{"formula": "Ir (iridium)", "case": "Co–vacancy pair moving on the Ir sublattice, path: the lowest for long-range travel", "xc": "GGA-PBEsol", "remark": "this method missed its lab check", "lowest eigenvalue of the saddle-point elastic dipole tensor relative to the orientation-averaged ground state (positive for lattice expansion) [eV]": -0.9, "intermediate principal value of the saddle-point elastic dipole tensor relative to the orientation-averaged ground state (positive = expansive) [eV]": 3.2, "max. principal value of the migration dipole tensor, transition state minus orientational average of the ground state (> 0 for expansion) [eV]": 14.6}
{"formula": "gaseous GeCl4", "case": "name: germanium tetrachloride", "xc": "ωB97M-V//ωB97X-D3(BJ)", "remark": "not checked against measurements", "ionization energy (adiabatic) [eV]": 11.34, "electron affinity at the fixed neutral geometry [eV]": 0.62, "electron affinity E(optimized neutral) − E(optimized anion) [eV]": 1.92, "VDE of the anion [eV]": 3.57}
{"formula": "monoclinic ZrO2(-111) hydroxylated to 4.5 bridged OH groups/nm²", "case": "Hf atom (in C6H18HfN3; bonded to 3 N, and to 2 O of the surface) of the adsorbed product of the step O-H* + Hf(NMe2)4 → O-Hf(NMe2)3* + HNMe2, at a coverage of 0.75/nm²", "xc": "HSE06 ΔSCF on r2SCAN+rVV10 geometries", "remark": "its lab check passed, but had no case like this; its calibration, in a metal, may not carry over; the product may have lower forms; less sure for a transition metal in a compound", "Hf 4f7/2 binding energy (referenced to the vacuum level of the adsorbate-free surface, calibrated to one measured line) [eV]": 20.08}
{"formula": "amorphous oxide with a metal composition of In:Ga:Zn = 1:1:4", "case": "O atom (bonded to 1 In, 1 Ga and 1 Zn; 1.85 Å from the defect) at interstitial H (charge -1; as a hydroxyl; nearest metals Ga at 2.5 Å, Zn at 2.6 Å, Zn at 2.6 Å, In at 2.6 Å and Zn at 2.7 Å)", "xc": "r²SCAN", "remark": "such values missed their lab check; a learned potential made the glass; it may ionize in a larger cell; metals trap two of the electrons, and in HSE06 such forms are almost never as stable as charge +1", "¹⁷O NMR quadrupolar coupling parameter C_Q [MHz]": 3.92, "asymmetry η_Q of the quadrupole coupling tensor": 0.54}
{"formula": "Si substituting for Ti at the asymmetric 82° grain boundary (-1 3 -2)/(-1 0 1) in C54 TiSi2", "case": "lowest arrangement found, 2.48 antisite atoms per nm², with a the shortest axis and c the longest", "xc": "LAK + Landauer transport", "remark": "the same calculation in r2SCAN missed its lab check on pure metals' clean boundaries", "specific resistance (resistance × area) [fΩ m²]": 2.19, "mean probability of electron backscattering into the (-1 3 -2) grain for incidence from that grain [%]": 58.0, "mean probability of electron backscattering into the (-1 0 1) grain for incidence from that grain [%]": 58.9, "Landauer–Büttiker conductance per unit area [×10¹⁵ S/m²]": 0.2665}
{"formula": "AlZr2", "sg": "I4/mcm", "xc": "RPBE", "unit-cell edge length a [Å]": 6.9035, "lattice parameter c [Å]": 5.4195, "experimental value": "a = 6.854, c = 5.501 Å (powder, X-ray diffraction)"}
{"formula": "aqueous-phase oxidation of Si(OH)F2-H at the Si-H bond by the HO2⁻ anion", "case": "1 M etchant, +3 explicit H2O, multi-step oxidation", "xc": "LC-ωPBE-D3(BJ)/SMD//B3LYP-D4", "remark": "this method missed its lab check; the vibrations don't confirm a saddle", "ΔG_TS1 relative to the sum of the isolated reactants (Si–O bond making, T = 25 °C) [kJ/mol]": 26.8}
{"formula": "pristine Al(100)", "case": "recoil ejection of Al from the surface, kick along the outward normal to the Al atom, which has 8 Al-Al bonds to the surface and is outermost, 1.27 nm² cell at 0 K", "xc": "r2SCAN molecular dynamics", "remark": "this method missed its lab check on differences between elements' cohesive energies; from the kinematics of one elastic head-on hit from behind, so not a sputtering threshold", "lowest helium ion kinetic energy that can impart the threshold recoil [eV]": 9.61, "lowest neon ion kinetic energy that can impart the threshold recoil [eV]": 4.42, "lowest argon ion kinetic energy that can impart the threshold recoil [eV]": 4.50, "lowest krypton ion kinetic energy that can impart the threshold recoil [eV]": 5.87, "lowest xenon ion kinetic energy that can impart the threshold recoil [eV]": 7.65, "electron energy E_e required to produce the threshold recoil in a head-on elastic collision [keV]": 50.7}
{"formula": "amorphous oxide with a metal composition of In:Ga:Zn = 4:1:1", "case": "Zn atom (neighbours O at 2.03, 2.06, 2.11 and 2.12 Å; H at 1.77 Å; nearest metal In at 2.99 Å; 1.77 Å from the defect) at interstitial H (charge -1; as H on metal; nearest metals Zn at 1.8 Å, In at 1.8 Å, In at 2.8 Å, Ga at 2.9 Å and In at 3.0 Å)", "xc": "r²SCAN", "remark": "such values missed their lab check; a learned potential made the glass; usually not the lowest form at this charge", "C_Q(⁶⁷Zn) [MHz]": 17.9, "asymmetry η_Q of the quadrupole coupling tensor": 0.48}
{"formula": "Al- and V-codoped o-HfO2 (Pca2₁), Al at 3.12% and V at 3.12% of the cation sublattice", "case": "fully relaxed, single Hf30AlVO64 SQS", "xc": "LDA", "remark": "not checked against measurements", "Hill-averaged bulk modulus [GPa]": 209, "shear modulus (Voigt–Reuss–Hill average) [GPa]": 108}
{"formula": "dissociation of adsorbed Mo(cyclo[CCHCHCHCHCH])(C6H6) into Mo(C6H6)* and cyclo[CCHCHCHCHCH]* on Mo(321)", "xc": "RPBE//rev-vdW-DF2", "remark": "the barrier may be too low, as DFT didn't follow the whole path; the barrier may be far too high, as the path may not begin at the reactant's lowest pose", "activation energy (E_a) relative to the adsorbed reactant state [eV]": 0.57}
{"formula": "α-quartz silica", "case": "F interstitial defect, charge -1, atom: O with 2 Si at 1.58 to 1.73 Å, 3.4 Å from the defect", "xc": "HSE06 ΔSCF on r2SCAN geometries", "remark": "such values missed their lab check", "ΔBE(O 1s) vs. defect-free bulk [eV]": -2.30}
{"formula": "a free-standing (001) film of 6 cation layers cut from non-polar orthorhombic (Pbcn) Hf0.5Zr0.5O2", "case": "indexed on a 5.0 × 5.7 × 5.2 Å cell, Hf and Zr in alternate planes, with 1 H2O taken up on each face per 28 Å² cell", "xc": "r2SCAN+rVV10", "remark": "not checked against measurements", "relative energy ΔE taking the bulk m-phase (P21/c) and isolated H2O at 0 K as zero [meV per cation]": 378.0, "polymorph energy of the bulk from which the slab was cut, measured from the monoclinic (P21/c) bulk [meV per cation]": 131.8}
{"formula": "bare (0001) β-Si3N4", "case": "surface Si atom (bonded to 3 N, and to Cl of the adsorbate; 0.3 Å below the adsorbate-free surface's top heavy atom; one of 3 alike) beside intact adsorbed HfCl4, at a coverage of 0.67/nm²", "xc": "r2SCAN+rVV10", "remark": "the surface is metastable, as it has a lower form; partly dissociated, with a bond stretched by over 18%", "Si-N bond length (min) [Å]": 1.69, "maximum Si–N bond length [Å]": 1.76, "substrate–adsorbate bond distance d(Si–Cl) [Å]": 2.08}
{"formula": "bare Ru(0001) surface", "case": "C atom (in C8H20N2Si; bonded to 3 H and C; one of 4 alike) of reacted SiH2(NEt2)2 (split into C8H20N2Si (on Ru) and 2 × H (on Ru)), at a coverage of 0.63/nm²", "xc": "r2SCAN on r2SCAN+rVV10 geometries", "remark": "other products may be lower", "C Bader charge (ground state) [e]": 0.01, "peak-to-peak variation of the initial-state carbon 1s shift among like atoms [eV]": 0.51}
{"formula": "H-terminated Si(111) with one H per top-layer Si atom", "case": "reaction Si-H* + HfCl4 → Si-HfCl3* + HCl (ligand exchange on a hydrogen-ended surface), 1.15 nm² simulation cell", "xc": "r2SCAN+rVV10", "remark": "not checked against measurements", "energy of adsorption before reaction, with negative values for bound states [eV]": -0.35, "energy of the separated products relative to the separated reactants [eV]": 1.50, "energy change from separated reactants to products still adsorbed on the surface [eV]": 1.35, "E_des (product) [eV]": 0.15}
{"formula": "rutile (titanium dioxide)", "case": "F interstitial defect", "xc": "DD-RSH-CAM", "remark": "a lower state may be missing; the guest may have taken a host atom's site; this method missed its lab check", "maximum stable charge state, q_max [e]": 1}
{"formula": "Si(nPr)Cl3 adsorbed on bare θ-TaN(0001), ending in Ta", "case": "coverage 1.12 per nm², reacted: split into SiC3H7 (on Ta) and 3 × Cl (on Ta), 3 Si-Cl bonds opened", "xc": "r2SCAN+rVV10", "remark": "this method missed its lab check; the surface is metastable, as it has a lower form; other products may be lower", "ΔE_ads, reactive, from the gas phase (exothermic < 0) [eV]": -7.58}
{"formula": "isolated neutral N–Os atom pair", "case": "lowest electronic state found, positive when Os carries the partial positive charge", "xc": "scalar-relativistic r2SCAN", "dipole moment function μ(R) at R = 0.5 Å [D]": -0.43, "dipole moment function μ(R) at R = 0.6 Å [D]": -5.11, "dipole moment function μ(R) at R = 0.7 Å [D]": -3.75, "dipole moment function μ(R) at R = 0.8 Å [D]": -2.98, "dipole moment function μ(R) at R = 0.9 Å [D]": -2.20, "dipole moment function μ(R) at R = 1 Å [D]": -1.34}
{"formula": "LaRhIn5", "sg": "P4/mmm", "case": "r2SCAN structure", "xc": "PBEsol + Boltzmann transport with a constant mean free path", "remark": "not checked against measurements", "orbital contribution to the transverse MR ratio (3-axis avg., B·λ = 100 T·nm) [%]": 2.4, "orbital contribution to the transverse MR ratio (3-axis avg., B·λ = 1000 T·nm) [%]": 48, "longitudinal orbital magnetoresistance Δρ/ρ at Bℓ = 100 T nm, averaged over three axes [%]": 0.82, "longitudinal orbital magnetoresistance Δρ/ρ at Bℓ = 1000 T nm, averaged over three axes [%]": 13}
{"formula": "pristine Cu(111)", "case": "full inhibitor layer of 1,2-ethanedithiol (bound by ethanedithiol → C2H5S2* + ½ H2), supercell area 1.48 nm², surface density 6.1 molecules per nm²", "xc": "RPBE//r2SCAN+rVV10", "remark": "r2SCAN+rVV10 missed its lab check on layers' densities and losses", "layer-averaged reaction energy per molecule [eV]": -0.06, "energy change on re-adsorption of the most loosely bound inhibitor molecule [eV]": 0.33}
{"formula": "amorphous Al2O3 sandwiched between TiN(001) electrodes", "case": "Al atom (bonded to 5 O at 1.76 to 2.13 Å; 4.0 Å into the amorphous Al2O3 from the electrode's outer plane) in a stack", "xc": "PBEsol ΔSCF on r2SCAN geometries", "remark": "atoms' shifts narrowly missed their lab check; one small model of the interface; the stack has a lower, rebuilt form; the shift's zero is unsure by a few tenths of an eV; the frozen core made Al's shifts 12% off in test molecules", "Al 2p BE shift (reference: mean peak position in amorphous Al2O3, 3–5.5 Å from the metal) [eV]": -0.07, "initial-state Al 2p CLS relative to the average line 3 to 5.5 Å into the amorphous Al2O3 from the metal [eV]": -0.12, "final-state contribution to the Al 2p core-level shift relative to the mean line in amorphous Al2O3 3 to 5.5 Å from the metal [eV]": 0.05}
{"formula": "amorphous In-Zn-O with In:Zn = 1:1", "case": "O atom (bonded to 2 In and 2 Zn at 1.95 to 2.19 Å), quenched sample no. 4, free of defects", "xc": "r2SCAN with semicore states", "remark": "such values missed their lab check; a learned potential made the glass", "¹⁷O NMR quadrupolar coupling parameter C_Q [MHz]": -2.75}
{"formula": "GaSb", "sg": "F-43m", "case": "Fe on Ga's site at the coherent twin boundary on (111), a rotation twin, charge 0", "xc": "HSE06 on r2SCAN geometries", "remark": "not checked against measurements; the cell has little or no gap", "segregation energy at the site closest to the fault plane (negative = bound) [eV]": -0.017}
{"formula": "am-Ga2O3", "case": "O atom (neighbours Ga at 1.84 Å (which has 4 O), Ga at 1.96 Å (5 O), Ga at 2.04 Å (4 O); 2.48 Å from the defect) at an O vacancy (charge 0; the missing O was bonded to 3 Ga; nearest metals Ga at 1.4 Å, Ga at 1.6 Å, Ga at 2.1 Å, Ga at 3.0 Å and Ga at 3.4 Å)", "xc": "LAK ΔSCF on r2SCAN geometries", "remark": "not checked against measurements; a learned potential made the glass", "oxygen 1s core-level binding energy minus its mean value in the film without defects [eV]": -0.12}
{"formula": "polar o-phase (Pca21) Hf0.5Zr0.5O2 (001) layer between two grounded Cu (001) contacts", "case": "8 cation planes thick, ordered alloy, fcc Cu strained to fit the film, abrupt single-domain model, polarization counted from cubic fluorite, at the interface that the polarization points toward", "xc": "r2SCAN+rVV10", "remark": "not checked against measurements", "interfacial O–Cu contact density (O in the film, Cu in the electrode) [per nm²]": 7.6, "d_min(O_film–Cu_electrode) [Å]": 2.08, "average O–Cu contact length (O in the film, Cu in the electrode) [Å]": 2.09, "interfacial Zr–Cu contact density (Zr in the film, Cu in the electrode) [per nm²]": 15.1, "d_min(Zr_film–Cu_electrode) [Å]": 2.86, "average Zr–Cu contact length (Zr in the film, Cu in the electrode) [Å]": 3.01}
{"formula": "C2H6 adsorbate on a clean MgO(100) substrate", "case": "molecular adsorption, coverage 0.71 nm⁻²", "xc": "r2SCAN+rVV10", "energy of adsorption, negative when adsorption is favorable [eV]": -0.25}
{"formula": "dissociation of CClBrI2 into CClI2 and Br in the gas phase", "xc": "ωB97M-V//ωB97X-D3(BJ)", "remark": "not checked against measurements", "bond dissociation energy D_0 [eV]": 2.16}
{"formula": "bare Rh(111) surface", "case": "C atom (bonded to 2 H and 2 C; C-C 1.52 Å) of intact adsorbed BuSH, at a coverage of 1.01/nm²", "xc": "r2SCAN+rVV10", "remark": "at best metastable, as a reacted form is lower", "bond distance R(C–H) [Å]": 1.10, "height above the topmost non-hydrogen atom of the adsorbate-free surface [Å]": 3.3}
{"formula": "scandium-doped wurtzite AlN (41.7% of cation sites)", "case": "(0001) film biaxially strained by -1%, one Al28Sc20N48 SQS, P reversal in 48 f.u., lowest path found, path unconstrained", "xc": "r2SCAN+rVV10", "transition-state volume per cation [Å³]": 23.73, "c/a ratio at the transition state": 1.561, "theoretical electronic band gap (at the transition state) [eV]": 3.4}
{"formula": "polar orthorhombic (Pca21) Hf0.5Zr0.5O2 with Mg on 6.25% of the cation sites and compensating vacancies on 3.12% of the O sites", "case": "stress-free, one quasi-random Hf15Zr15Mg2O62 cell", "xc": "r2SCAN+rVV10", "average clamped static dielectric constant": 23.1, "static dielectric constant along the long a axis at fixed strain": 19.6, "ε_22^S (static)": 23.7, "κ along the polar axis c (static, fixed strain)": 25.9}
{"formula": "gas-phase reaction Al(C2H5)Cl2 → Al(CH2)Cl2 + CH3", "xc": "a collision-limit estimate on PBE0-D3(BJ) with Lindemann falloff", "remark": "not checked against measurements", "log10 of an upper bound on the rate constant in s⁻¹ at 300 °C, in 100 Pa of N2": -12.7}